DFT results

Q: What does PBE give for RbKSi2H6 (Pm)?
A: The theoretical Eg is 2.16 eV.

Q: What does r²SCAN give for Nd2Cu2Cd (P4/mbm) (remark: 4f levels left out)?
A: The theoretical Eg is 0.00 eV.

Task: estimate the HSE06 result for double perovskite Nd2ZnTiO6 (remark: 4f levels left out).
Answer: theoretical Eg 4.71 eV

Q: What does r²SCAN give for K2CdP2O7 (P-42_1m)?
A: The theoretical Eg is 4.18 eV.

Task: estimate the HSE06 result for ThTeCl2 (P2_1/m).
Answer: theoretical Eg 2.35 eV

Q: What does r2SCAN+rVV10 give for UO2Br2 (Pmna)?
A: The theoretical Eg is 1.95 eV.

Q: What does HSE06 give for Cs2HgF4 (I4/mmm)?
A: The theoretical Eg is 3.75 eV.

In the lab, LiGe2N3 (Cmc21) shows a band gap of 3.9 eV (powder, diffuse reflectance).
Task: estimate the HSE06 result for LiGe2N3 (C2/m).
Answer: theoretical Eg 2.58 eV

Experimentally, Cs2CdCl4 (Ruddlesden-Popper n=1, I4/mmm) has an optical gap of 4.91 eV (nanostructure, 11 nm, diffuse reflectance UV-vis).
Task: estimate the evGW0 result for K2NiF4-type Cs2CdCl4.
Answer: theoretical Eg 6.04 eV

Q: What does GW (G0W0 from r2SCAN) give for Al2TeO6 (P42/mnm)?
A: The theoretical Eg is 5.30 eV.

Task: estimate the BEEF-vdW result for Mg3ZnTe4 (P-43m).
Answer: theoretical Eg 2.12 eV

Q: What does HSE06 give for K2NiAs2 (Cmcm)?
A: The theoretical Eg is 1.40 eV.

Task: estimate the HSE06 result for PbMg2SnO6 (R-3).
Answer: theoretical Eg 3.14 eV

Experimentally, Mo2BC (Cmcm) has a band gap of 0 eV (a metal, no gap).
Task: estimate the r²SCAN result for Mo2BC (Cmcm).
Answer: theoretical Eg 0.00 eV

Task: estimate the DD-RSH-CAM with spin-orbit coupling result for CsICl2 (R-3m).
Answer: theoretical Eg 4.60 eV

Measurements on K3Sb (Fm-3m) find a band gap of 1.4 eV (cubic, p-type photocathode).
Q: What does r2SCAN+rVV10 give for cubic K3Sb?
A: The theoretical Eg is 1.40 eV.

Q: What does PBE give for YNiSi (Pnma)?
A: The theoretical Eg is 0.00 eV.

Task: estimate the HSE06 result for Cu3PaS4 (P-43m).
Answer: theoretical Eg 1.52 eV

Task: estimate the r²SCAN result for Ba2Pt2SiAs (P21).
Answer: theoretical Eg 0.00 eV

Task: estimate the r²SCAN result for Lu2Sn2O7 (Fd-3m).
Answer: theoretical Eg 3.47 eV

Q: What does HSE06 give for Zr3Sn8O22 (P2_1)?
A: The theoretical Eg is 4.17 eV.

Task: estimate the DD-r2SCANH with spin-orbit coupling result for CsInO2 (I-42d).
Answer: theoretical Eg 4.67 eV

Q: What does HSE06 give for LuOCl (P4/nmm)?
A: The theoretical Eg is 6.48 eV.

Task: estimate the HSE06 result for ZnSb2O4 (Pbcn).
Answer: theoretical Eg 3.43 eV